DFT results

| Formula | Theory | Average volume per atom [Å³/atom] | experimental value |
|---|---|---|---|
| AlB2-type calcium disilicide | rVV10 | 20.8 | CaSi2 (P-3m1): volume = 22.25 Å³/atom (diffraction) |